First-principles data

Crystal & Symmetry & Functional & Result & measured \\
\hline
CdBiO$_{2}$I & Cmc2$_{1}$, no. 36 & r²SCAN, of the electrons alone, at long wavelengths & refractive index 2.244; birefringence 0.043 & - \\
Nb$_{2}$PdSe$_{6}$ & C2/m, no. 12 & r²SCAN+rVV10 & density 6.36 g/cm³; energy above competing phases -4 meV/atom; cohesive energy 4.61 eV/atom; states at Fermi level 0.17 per eV per atom & - \\
YF$_{3}$ & Cmcm, no. 63 & DFT-r2SCAN & formation energy -4.42 eV/atom & YF3 (Pnma): formation enthalpy -1718.8 kJ/mol, or -4.4535 eV/atom (298 K) \\
WP & I4$_{1}$md, no. 109 & anisotropic Eliashberg theory in PBEsol & superconducting temperature by anisotropic Eliashberg theory 4.4 K & WP (B31, Pnma): superconducting temperature 1.01 K \\
In$_{3}$Rh$_{3}$Ge$_{4}$ & Im$\bar{3}$m, no. 229 & a learned potential, at 300 K with vibrations, on a structure that the potential relaxed and DFT didn't & volume at 300 K with vibrations by a learned potential 17.93 Å³ per atom & - \\
Co$_{3}$ThB & R$\bar{3}$m, no. 166 & DFT-r2SCAN & volume 13.1 Å³/atom & - \\
Rb$_{3}$BrF$_{2}$ & Immm, no. 71 & DFT-r2SCAN & density 3.51 g/cm³; energy above competing phases 21 meV/atom; cohesive energy 3.44 eV/atom & - \\
Li2CN2 & I4/mmm & DFT-HSE06 & computed band gap 4.35 eV & - \\
Ti2CH & P3m1 & PBEsol, at 300 K with vibrations & volume at 300 K with vibrations by PBEsol 10.20 Å³ per atom & - \\
CsNaB$_{2}$F$_{8}$ & R$\bar{3}$, no. 148 & DFT-r2SCAN & density 2.99 g/cm³; energy above competing phases 5 meV/atom; cohesive energy 4.98 eV/atom & - \\
SrCdSiS4 & Ama2 & DFT-HSE06 & computed band gap 3.81 eV & band gap 3.61 eV (orthorhombic layered, powder, UV-vis-NIR diffuse reflectance) \\
NbGaSr$_{2}$O$_{6}$ & I4/mmm, no. 139 & r²SCAN+rVV10 & hole mass in the heaviest direction 3.14 mₑ; holes' distance to the next band at their edge 0.00 eV; electrons' least distance to the next band, among the states near their edge 0.00 eV; holes' least distance to the next band, among the states near their edge 0.00 eV; distance from the electrons' edge to the other spin's 0.00 eV; distance from the holes' edge to the other spin's 0.00 eV & - \\